GaO3Sc [R-3c]
functional: WC
computed minimum direct band gap: 3.775 eV

Cu5W [P-62m]
functional: r²SCAN+SOC
cell volume per atom: 12 Å³ per atom

silicon monophosphide [R-3m], under 1.5 GPa pressure
functional: rev-vdW-DF2
cell volume per atom: 20 Å³ per atom
expt.: SiP (Cmc21) at ambient pressure: volume 20.64 Å³/atom (293 K, diffraction)

AgPd3 [Pm-3m], (001) biaxial strain, ε = -0.75%
functional: MN12-SX
computed band gap: 0.0 eV

ordered Hg0.75Zn0.25Se [I-42m]
functional: PBEsol
formation energy from the elements: -0.3 eV per atom

AlBN2 [P-4m2], [100], [001] shear strain component = +0.75%
functional: r2SCAN
computed band gap: 3.6 eV

chalcopyrite ZnSnP2 [I-42d], +0.8% biaxial strain in the (100) plane
functional: r2SCAN
cell volume per atom: 23 Å³ per atom

Cs2F4Nb [I4/mmm]
functional: HSE12
remark: doubtful: this method may have relaxed the cell to another structure than the given one
highest Γ-point phonon frequency of the simulation cell: 410.1 cm-1

Cu3Ti5 [Im-3m]
functional: PBEsol
min. optical phonon freq. at Γ (imag. as negative): -61.96 cm-1

chlorine monofluoride [P21/c], under 3 GPa pressure
functional: HSE06+D3
min. optical phonon freq. at Γ (imag. as negative): 69.23 cm-1

Be3HgS2Te2 [P3m1]
functional: PBEsol
formation energy from the elements: -0.5 eV per atom

CrZr5 [Cmmm]
functional: PBEsol+DMFT
largest screened d-shell local moment in the paramagnetic phase: 2.722 Bohr magnetons
largest unscreened (instantaneous) d-shell local moment: 3.197 Bohr magnetons

ordered Ga0.5Al0.5P [Pmc21]
functional: SCAN
remark: doubtful: it includes the strain energy of another functional's geometry
formation energy from the elements: -0.6 eV per atom

ordered Hf0.5Ti0.5WO4 [Imm2], fixed HfZr2TiO8 cell
functional: TASK
D(E) averaged from about 0.4 eV below to about 0.4 eV above EF: 0.261 states/eV per atom
spin polarization near the Fermi level: 28.32 %
highest spin moment of any atom: 1.365 Bohr magnetons

Mg4Sc3Ag [Im-3m]
functional: PBEsol
remark: doubtful: the cell and its end members may not have kept one structure
energy of mixing ΔE_mix (reference states: MgSc and MgAg, both in space group Pm-3m): 54.76 meV/atom

GeSe [R-3m]
functional: ωB97X
remark: doubtful
computed band gap: 3.4 eV
expt.: GeSe (orthorhombic distorted rocksalt, Pnma): band gap 1.1 eV

AlHf2Ti [Fm-3m]
functional: r2SCAN
remark: doubtful
cell volume per atom: 19 Å³ per atom

ThCr2Si2-type Co2Si2Sr, (001) biaxial strain, ε = -1%
functional: HSE06
remark: without LO-TO splitting
highest phonon wavenumber at q = 0 (without LO–TO splitting): 419 cm-1

ordered Hf0.5Zr0.5Rh3 [P4/mmm]
functional: BEEF-vdW
D(E) averaged from about 0.2 eV below to about 0.2 eV above EF: 0.902 states/eV per atom

AgPS [Pnma], at 1.5 GPa
functional: PBEsol
D(E) averaged from about 0.4 eV below to about 0.4 eV above EF: 0.069 states/eV per atom

CaO6SeZn2 [R3]
functional: MACE-MPA-0+D3(BJ) (machine-learned potential)
remark: without LO-TO splitting
highest phonon wavenumber at q = 0 (without LO–TO splitting): 656 cm-1

Au2CaIn [Fm-3m]
functional: PET-OMAD-S (machine-learned potential)
longitudinal acoustic velocity (polycrystalline average): 2.999 km s⁻¹
transverse elastic wave velocity in the polycrystal: 1.338 km s⁻¹
θD from the mean sound velocity: 164.2 K

PdRuSc2 [P4/mmm]
functional: r2SCAN
D(E) averaged from about 0.2 eV below to about 0.2 eV above EF: 0.275 states/eV per atom
average Fermi velocity: 5.478 10⁵ m/s

CdCu2GeSeTe3 [Cm], (001) biaxial strain, ε = +1.5%
functional: SG4
cell volume per atom: 27 Å³ per atom